Q: What does DFT-PBE give for ScNbC2 (P4/mmm)?
A: The volume is 11.6 Å³ per atom.

Task: estimate the DFT-PBEsol result for CsCuSe2 (Cmcm).
Answer: volume 38.1 Å³ per atom

Task: estimate the DFT-PBE result for Ba2ZrTiO6 (P4/mmm) (+1% (110) biaxial strain).
Answer: volume 14.4 Å³ per atom

Task: estimate the PET-OMat-S+D3(BJ) (machine-learned potential) result for TaTi2VO8 (Cm).
Answer: volume 12.6 Å³ per atom

Q: What does PBEsol+D3(BJ) give for WZ aluminium arsenide?
A: The volume is 22.4 Å³ per atom.
In experiments on AlAs (F-43m), the volume is 22.67 Å³/atom (diffraction).

Q: What does PET-OMat-S (machine-learned potential) give for RuPd2NiSi8 (Cm)?
A: The volume is 15.2 Å³ per atom.

Q: What does PET-OMAD-S (machine-learned potential) give for ZrTa5C6 (P2/m)?
A: The volume is 11.2 Å³ per atom.

Task: estimate the DFT-PBEsol result for Li2CdSn (Fm-3m).
Answer: volume 18.1 Å³ per atom